First-principles data

When monoclinic Sr2AuBiO6 (space group No. 12) is calculated with r²SCAN, the lattice constant a is 11.36 Å, the b is 5.587 Å, the lattice parameter c is 5.154 Å, the density is 7.431 g/cm³, the average nearest-neighbor distance is 2.095 Å and the angle β between the conventional lattice vectors a and c is 112.3 deg. When monoclinic Ge2Si3C3 (space group No. 6) is calculated with r²SCAN, the lattice constant a is 4.788 Å, the b is 3.137 Å, the lattice parameter c is 6.931 Å, the density is 4.235 g/cm³, the average nearest-neighbor distance is 1.866 Å and the angle β between the conventional lattice vectors a and c is 90.59 deg. When AgSbS (space group Pnma) is calculated with PET-OMat-S (machine-learned potential), the frequency of the lowest Γ-point optical mode (negative values denote imaginary frequencies) is 16.77 cm-1. When rhombohedral YScIn2N4 (space group No. 160) is calculated with vdW-DF-cx, the hole eff. mass (directional harmonic avg.) is 0.421 m_e. We ran GW (G₀W₀@PBEsol) on rock-salt scandium monoselenide and found that its theoretical E_gap is 0.00 eV. We ran r²SCAN on stannite Cu2HgSnSe4 (+1.5% shear strain between [001] and [110]) and found that its theoretical E_gap is 0.00 eV. Experimentally, unstrained Cu2HgSnSe4 (stannite, I-42m) has a band gap of 0.17 eV (300 K, direct). When cubic NbRhSi (space group No. 216) is calculated with PET-OMAD-S (machine-learned potential), the mean atomic volume is 16.6 Å³/atom. In the lab, NbRhSi (Pnma) shows a volume of 14.48 Å³/atom (diffraction). We ran rVV10 on AlRh2Ni (space group P4/mmm) and found that its mean atomic volume is 13.3 Å³/atom. When CdSiP2 (space group I-42d) is calculated with r²SCAN, the frequency of the lowest Γ-point optical mode (negative values denote imaginary frequencies) is 69.38 cm-1, the Tr(κL)/3 at 300 K is 13.30 W/(m K), the phonon thermal conductivity κph in the plane normal to c at 300 K is 13.44 W/(m K) and the direction-averaged lattice contribution to the thermal conductivity at 300 K with every element isotopically pure is 13.72 W/(m K). Experiment gives it a thermal conductivity of 13.6 W/(m K) (295 K). When rhombohedral MgLa2ZrO6 (space group No. 148) (on the lattice of MgLa2TiO6) is calculated with HSE, the theoretical minimum direct band gap is 6.321 eV. We ran r²SCAN on Rb2CuAgZn2Se4 (space group C2/m) (-1.6% uniaxial strain along [100]) and found that its mean atomic volume is 26.7 Å³/atom. When tetragonal LaY3O4Br2I2 (space group No. 107) is calculated with rVV10, the hole eff. mass (directional harmonic avg.) is 0.855 m_e, the shear modulus (VRH average) is 24.73 GPa, the Young's modulus E in the Hill approximation is 61.20 GPa, the highest phonon frequency at q = 0 for the cell used in the calculation is 566.4 cm-1, the enthalpy of mixing ΔH_mix from the P4mm end members Y2O2BrI and La2O2BrI is 4.911 meV/atom and the ν (Hill average) is 0.237. When HfSn3O8 (space group C2/m) is calculated with r²SCAN, the Debye characteristic temperature from elastic data is 529.7 K. We ran LDA on triclinic ordered ScClI1.5Br0.5 (space group No. 1) and found that its enthalpy of mixing ΔH_mix from the C2/m end members ScClI2 and ScClBr2 is 2.229 meV/atom. We ran r²SCAN on rhombohedral MnPtF6 (space group No. 148) (+2% uniaxial strain along [11-20]) and found that its theoretical E_gap is 1.47 eV. When orthorhombic Ta6CN5 (space group No. 38) is calculated with HSE, the E_form is -1.18 eV atom⁻¹.